Computed values

crystal; space group; case; method; average volume per atom [Å3/atom]; observed
α-HgS; -; (0001) in-plane biaxial strain of -3%; PET-OMat-S+D3(BJ) (machine-learned potential); 23; unstrained HgS (P3221): volume = 23.55 Å³/atom (diffraction)
SrHfPt2; Amm2; -; vdW-DF-C09; 21; -
tetragonal O4 Ta1 W1; P-421m, tetragonal; +3% uniaxial deformation along [100]; DFT (PBEsol); 11; -
cubic Ni1 Si1 V6; Pm-3, cubic; -; MACE-MPA-0 (machine-learned potential); 13; -
TaNbP2; Imm2; -; PET-OMat-S (machine-learned potential); 16; -
YSc2AlN4; P2/m; -3% uniaxial strain along [010]; DFT (PBEsol); 11; -
hexagonal Hf1 N2 Zr1; P-6m2, hexagonal; -; PET-MAD-S 1.6 (machine-learned potential); 12; -
monoclinic Cd1 Mn1 S2; Cm, monoclinic; -; PET-OMat-S (machine-learned potential); 24; -
tetragonal Fe2 O3 S3 Y2; P-4m2, tetragonal; -; MACE-MPA-0 (machine-learned potential); 17; -
rhombohedral Hg2 S1 Se1; R-3m, rhombohedral; -; WC; 22; -
RbSr3AsSe2; P4/mmm; -2% biaxial strain in the (001) plane; DFT (PBEsol); 34; -
ZnSnCSe; I212121; -; PET-OMAD-S (machine-learned potential); 19; -